Computed values

According to r2SCAN meta-GGA, orthorhombic As$_{2}$O$_{3}$ [Fdd2] has an average volume per atom of 19 Å³ per atom. When As2O3 (P21/c) is measured, the volume is 15.41 Å³/atom (diffraction). At the r2SCAN meta-GGA level, tetragonal In$_{2}$CuAsSe$_{2}$ [I$\bar{4}$m2] shows an average volume per atom of 26 Å³ per atom. According to r2SCAN meta-GGA, tetragonal PdHf$_{3}$ [P4/mmm] has an average volume per atom of 20 Å³ per atom. At the r2SCAN meta-GGA level, delafossite CuScO$_{2}$ [R$\bar{3}$m] (-1.2% uniaxial strain along [0001]) shows an average volume per atom of 13 Å³ per atom. Experimentally, unstrained CuScO2 (R-3m) has a volume of 12.75 Å³/atom (diffraction). According to HSE06 hybrid DFT, hexagonal ZnSrSi [P6$_{3}$/mmc] has an average volume per atom of 24 Å³ per atom. According to TM, orthorhombic Ge$_{2}$Si [Imm2] (-3% uniaxial strain along [001]) (remark: doubtful: the cell isn't fully relaxed) has an average volume per atom of 21 Å³ per atom. At the SevenNet-0 (machine-learned potential) level, monoclinic Al$_{4}$N$_{2}$PSb [Pm] (+0.5% uniaxial strain along [001]) shows an average volume per atom of 17 Å³ per atom. At the r²SCAN+D3(BJ) level, WVS2Se2 [P-6m2] shows an average volume per atom of 19 Å³ per atom. At the PET-MAD-S 1.6 (machine-learned potential) level, orthorhombic Al$_{5}$CuTi$_{2}$ [Cmmm] shows an average volume per atom of 15 Å³ per atom. According to HSE06 hybrid DFT, trigonal Al$_{3}$In$_{3}$Sb$_{2}$As$_{4}$ [P3m1] (-2% biaxial strain in the (11-20) plane) has an average volume per atom of 27 Å³ per atom. At the DFT (PBEsol) level, orthorhombic RuZr$_{2}$Si$_{2}$ [Immm] (-1% uniaxial strain along [001]) shows an average volume per atom of 16 Å³ per atom. At the r²SCAN+D4 level, 10H-SiC [P3m1] (at 12 GPa) shows an average volume per atom of 10 Å³ per atom. As measured, SiC (P3m1) at ambient pressure has a volume of 10.34 Å³/atom (diffraction). At the DFT (PBEsol) level, Y3PtAl3Si2 [P-62m] shows an average volume per atom of 19 Å³ per atom. According to r2SCAN meta-GGA, triclinic ScYS$_{4}$ [P$\bar{1}$] has an average volume per atom of 21 Å³ per atom. At the HSE06 hybrid DFT level, monoclinic PtPd [C2/m] shows an average volume per atom of 15 Å³ per atom. According to r²SCAN+D3(BJ), monoclinic SnCu$_{4}$SiS$_{6}$ [Cm] has an average volume per atom of 18 Å³ per atom. According to rVV10, rhombohedral Cu$_{4}$SrP$_{2}$ [R$\bar{3}$m] has an average volume per atom of 16 Å³ per atom. At the PET-OMAD-S (machine-learned potential) level, tetragonal RhGe$_{2}$ [I4/mcm] shows an average volume per atom of 15 Å³ per atom. According to GAM, trigonal ordered MgS$_{0.5}$Te$_{0.5}$ [P3m1] (at 4 GPa) has an average volume per atom of 26 Å³ per atom. At the r2SCAN meta-GGA level, cubic RuNbP [F$\bar{4}$3m] shows an average volume per atom of 16 Å³ per atom. At the r2SCAN meta-GGA level, rhombohedral PbCaTe$_{2}$ [R$\bar{3}$m] shows an average volume per atom of 34 Å³ per atom. According to r²SCAN+rVV10+SOC, monoclinic Al$_{2}$Li$_{2}$SSe$_{3}$ [C2] has an average volume per atom of 22 Å³ per atom. According to DFT-LDA, trigonal Zr$_{2}$S$_{2}$SeTe [P3m1] has an average volume per atom of 23 Å³ per atom. According to OFR2, orthorhombic CuRh$_{2}$Ta [Pmmm] has an average volume per atom of 14 Å³ per atom. At the HSE06 hybrid DFT level, Cu2Sb-type MnAlGe [P4/nmm] (at 5 GPa) (remark: doubtful) shows an average volume per atom of 15 Å³ per atom. In the lab, MnAlGe (P4/nmm) at ambient pressure shows a volume of 15.15 Å³/atom (diffraction). According to DFT (PBEsol), cubic GaAu$_{2}$Mn [Fm$\bar{3}$m] (+1.2% uniaxial strain along [110]) has an average volume per atom of 16 Å³ per atom. According to MACE-MPA-0 (machine-learned potential), YNb2Ni2 [I4/mmm] has an average volume per atom of 18 Å³ per atom. At the HSEsol level, tetragonal TiZr$_{2}$ [I4/mmm] shows an average volume per atom of 20 Å³ per atom. At the r2SCAN meta-GGA level, tetragonal Cd$_{2}$BeS$_{3}$ [I$\bar{4}$m2] shows an average volume per atom of 21 Å³ per atom. At the rMS-RPBEl level, tetragonal Au$_{2}$IrZn$_{3}$ [P4/mmm] shows an average volume per atom of 15 Å³ per atom. At the PET-OMAD-S (machine-learned potential) level, cubic ordered YSb$_{0.75}$As$_{0.25}$ [Pm$\bar{3}$m] shows an average volume per atom of 27 Å³ per atom. According to DFT (PBEsol), rhombohedral HgCdSSe [R3m] has an average volume per atom of 27 Å³ per atom.